Calculated properties

[r2SCAN] intermetallic WMoCuAl9 [P312], tin substituting for aluminum (site 4 of 4), 1 in 27: a-axis lattice constant = 4.891 Å, c = 8.734 Å, average nearest-neighbor distance at the 12-coordinate dopant site = 2.858 Å, relative change in mean atomic volume = 1.455 %
[r2SCAN] YbBi2O4I [P4/mmm]: a-axis lattice constant = 3.890 Å, c = 9.718 Å; vs observed: a = 3.866, c = 9.505 Å (tetragonal P4/mmm, 30 K, time-of-flight neutron powder diffraction)
[r2SCAN] potassium hafnium tantalum oxide K3HfTa2O9 [P-3m1], antimony substituting for tantalum, 1 in 6: a-axis lattice constant = 5.714 Å, c = 7.003 Å, average nearest-neighbor distance at the 6-coordinate dopant site = 1.987 Å, relative change in mean atomic volume = -0.261 %
[r2SCAN] palladium zinc fluoride PdZnF6 [R-3], cadmium substituting for zinc, 1 in 4: a-axis lattice constant = 4.976 Å, c = 13.89 Å, average nearest-neighbor distance at the 6-coordinate dopant site = 2.192 Å, relative change in mean atomic volume = 2.689 %
[r2SCAN] tantalum niobium vanadium nitride Ta2Nb3V2N7 [P3m1], phosphorus substituting for nitrogen (site 1 of 7), 14.3% P: a-axis lattice constant = 2.938 Å, c = 20.37 Å, average nearest-neighbor distance at the 6-coordinate dopant site = 2.476 Å, relative change in mean atomic volume = 6.144 %
[r2SCAN] intermetallic HfIrRh2 [P4/mmm]: a-axis lattice constant = 3.922 Å, c = 3.931 Å
[r2SCAN] intermetallic HfFePtAl [F-43m], gallium substituting for aluminum, 1 in 8: a-axis lattice constant = 6.239 Å, average nearest-neighbor distance at the 8-coordinate dopant site = 2.719 Å, relative change in mean atomic volume = 0.049 %
[HSE06] AuCl2IRb4 [P2/m], bromine substituting for chlorine (site 2 of 2), 1 in 8: a-axis lattice constant = 8.527 Å, b = 4.920 Å, c = 8.640 Å, average nearest-neighbor distance at the 6-coordinate dopant site = 3.491 Å, relative change in mean atomic volume = 0.825 %
[r2SCAN] Al2In5P5Sb2 [R3m], arsenic substituting for phosphorus (site 3 of 5), 20% As: a-axis lattice constant = 4.241 Å, c = 73.02 Å, average nearest-neighbor distance at the 4-coordinate dopant site = 2.625 Å, relative change in mean atomic volume = 1.485 %
[r2SCAN] intermetallic Ti5Sn3 [P63/mcm], cadmium substituting for tin, 1 in 12: a-axis lattice constant = 8.034 Å, c = 5.421 Å, average nearest-neighbor distance at the 11-coordinate dopant site = 2.913 Å, relative change in mean atomic volume = -0.225 %
[r2SCAN] intermetallic Ni2CuIn2 [P-3m1]: a-axis lattice constant = 4.148 Å, c = 5.288 Å, mass density = 8.654 g/cm^3, average nearest-neighbor distance ⟨d_NN⟩ = 2.518 Å, closest atom–atom distance = 2.508 Å
[HSE06] YTlSSe [P63mc]: a-axis lattice constant = 4.086 Å, c = 15.35 Å, mass density = 6.050 g/cm^3, average nearest-neighbor distance ⟨d_NN⟩ = 2.905 Å, closest atom–atom distance = 2.744 Å
[r2SCAN] SeTeZn2 [Cm], sulfur substituting for tellurium (site 2 of 3), 1 in 9: a-axis lattice constant = 15.35 Å, b = 4.134 Å, c = 9.856 Å, average nearest-neighbor distance at the 4-coordinate dopant site = 2.393 Å, relative change in mean atomic volume = -1.996 %
[r2SCAN] intermetallic CoPtNi2Al2 [P4mm], copper substituting for cobalt, 1 in 4: a-axis lattice constant = 2.880 Å, c = 8.863 Å, average nearest-neighbor distance at the 13-coordinate dopant site = 2.671 Å, relative change in mean atomic volume = 0.556 %
[r2SCAN] scandium indium nitride ScInN2 [R3m], germanium substituting for nitrogen (site 1 of 8), 1 in 24: a-axis lattice constant = 3.281 Å, c = 63.62 Å, average nearest-neighbor distance at the 6-coordinate dopant site = 2.507 Å, relative change in mean atomic volume = 3.031 %
[r2SCAN] barium lanthanum zinc silicide BaLaZn2Si2 [P-3m1], magnesium substituting for zinc, 1 in 8: a-axis lattice constant = 4.308 Å, c = 9.349 Å, average nearest-neighbor distance at the 3-coordinate dopant site = 2.570 Å, relative change in mean atomic volume = 1.719 %
[r2SCAN] RbCu2I3 [Pnma], Cs substituting for Rb, 1 in 8: a-axis lattice constant = 14.20 Å, b = 5.241 Å, c = 11.24 Å, average nearest-neighbor distance at the 10-coordinate dopant site = 3.994 Å, relative change in mean atomic volume = 0.821 %
[r2SCAN] Zr3Rh2AuAl3 [P-62m]: a-axis lattice constant = 7.265 Å, c = 3.477 Å
[PBEsol] intermetallic Co5Pd [P4/mmm], copper substituting for cobalt (site 3 of 3), 5% Cu: a-axis lattice constant = 2.556 Å, c = 10.31 Å, average nearest-neighbor distance at the 12-coordinate dopant site = 2.496 Å, relative change in mean atomic volume = 0.364 %
[r2SCAN] intermetallic Ca2LaCu4Ga2 [C2/m]: a-axis lattice constant = 10.45 Å, b = 4.272 Å, c = 8.245 Å
[r2SCAN] MgCu2-type Al2Sc, silicon substituting for aluminum, 1 in 16: a-axis lattice constant = 7.528 Å, average nearest-neighbor distance at the 6-coordinate dopant site = 2.656 Å, relative change in mean atomic volume = -1.106 %
[r2SCAN] Hg3SSe2 [Cmc21]: a-axis lattice constant = 12.96 Å, b = 7.474 Å, c = 7.061 Å, mass density = 7.691 g/cm^3, average nearest-neighbor distance ⟨d_NN⟩ = 2.608 Å, average bond length from S to its 4 closest atoms = 2.575 Å
[r2SCAN] Cd3Hg2Se4Te [P1], aluminum substituting for mercury (next to 2 Se and 2 Te), 1 in 6: a-axis lattice constant = 4.416 Å, b = 6.216 Å, c = 11.64 Å, average nearest-neighbor distance at the 4-coordinate dopant site = 2.532 Å, relative change in mean atomic volume = -0.275 %
[HSE06] GeO8TiZr2 [P2], antimony substituting for germanium, 1 in 4: a-axis lattice constant = 5.470 Å, b = 5.483 Å, c = 5.778 Å, average nearest-neighbor distance at the 6-coordinate dopant site = 2.062 Å, relative change in mean atomic volume = 2.031 %
[r2SCAN] intermetallic La2IrPd [Fm-3m], nickel substituting for iridium, 1 in 8: a-axis lattice constant = 7.238 Å, average nearest-neighbor distance at the 8-coordinate dopant site = 3.155 Å, relative change in mean atomic volume = 0.040 %
[r2SCAN] intermetallic Ti2WCuAl8 [Amm2], silicon substituting for aluminum (next to 6 Al, 2 Cu, 2 Ti and 2 W), 1 in 24: a-axis lattice constant = 7.979 Å, b = 3.856 Å, c = 11.75 Å, average nearest-neighbor distance at the 12-coordinate dopant site = 2.758 Å, relative change in mean atomic volume = -0.481 %
[HSE06] AgAlTe2 [I-42d], Hf substituting for Al, 1 in 10: a-axis lattice constant = 6.385 Å, c = 12.24 Å, average nearest-neighbor distance at the 4-coordinate dopant site = 2.777 Å, relative change in mean atomic volume = 1.180 %
[r2SCAN] intermetallic LaPt4Au8 [I4/mmm], silver substituting for platinum, 25% Ag: a-axis lattice constant = 9.268 Å, c = 5.668 Å, average nearest-neighbor distance at the 10-coordinate dopant site = 2.814 Å, relative change in mean atomic volume = 0.795 %
[r2SCAN] MgMoN2 [P63/mmc], Cr substituting for Mo, 12.5% Cr: a-axis lattice constant = 2.896 Å, c = 10.49 Å, average nearest-neighbor distance at the 6-coordinate dopant site = 2.074 Å, relative change in mean atomic volume = -1.254 %
[r2SCAN] Sc4RhPd2Ag [R-3m]: a-axis lattice constant = 4.667 Å, c = 22.96 Å, mass density = 6.941 g/cm^3, average nearest-neighbor distance ⟨d_NN⟩ = 2.785 Å, closest atom–atom distance = 2.761 Å
[r2SCAN] MgY3Zn4 [R-3m], Mn substituting for Mg, 1 in 4: a-axis lattice constant = 4.905 Å, c = 24.43 Å, average nearest-neighbor distance at the 14-coordinate dopant site = 3.162 Å, relative change in mean atomic volume = -0.681 %
[HSE06] GeI3In [Cmcm]: a-axis lattice constant = 4.391 Å, b = 14.86 Å, c = 11.40 Å, mass density = 5.072 g/cm^3, average nearest-neighbor distance ⟨d_NN⟩ = 3.090 Å, closest atom–atom distance = 3.005 Å